Q: What does r2SCAN+rVV10 give for Ca2Ge3O8 [C2/m]?
A: The cell volume per atom is 12 Å3/atom.

Q: What does r2SCAN meta-GGA give for Na2MgSiO4 [Pc]?
A: The cell volume per atom is 13 Å3/atom.
In experiments on it, the volume is 12.65 Å³/atom (diffraction).